r2SCAN predicts that Pb2ZnV2O8 [Cmce] has a net magnetic moment μ of 0.00 μ_B/atom.
PBE+U predicts that orthorhombic Ca4 Cr7 O16 [Fmm2] has a net magnetic moment μ of 0.00 μ_B/atom.
r2SCAN predicts that spinel CoRh2O4 (-1% isotropic strain within the (001) plane) has a net magnetic moment μ of 0.00 μ_B/atom.
PW91 gives tetragonal Fe1 Mn1 Ni6 [P4/mmm] (+1.2% isotropic strain within the (110) plane) a net magnetic moment μ of 1.24 μ_B/atom.
PBE+U gives tetragonal Al8 Au4 Gd1 Si1 [I4/mmm] a net magnetic moment μ of 0.00 μ_B/atom.
LAK predicts that orthorhombic Mn1 Ni1 P1 [Pnma] has a net magnetic moment μ of 0.92 μ_B/atom.
PBEsol gives hexagonal N3 V1 W2 [P-6] (constrained to the Ta2VN3 lattice) (remark: doubtful) a net magnetic moment μ of 0.10 μ_B/atom.
revTPSS gives FeNi [P-6m2] a net magnetic moment μ of 1.66 μ_B/atom. When Fe0.5Ni0.5 (alloy, Fm-3m) is measured, the saturation moment per atom is 1.65 μB (magnetisation).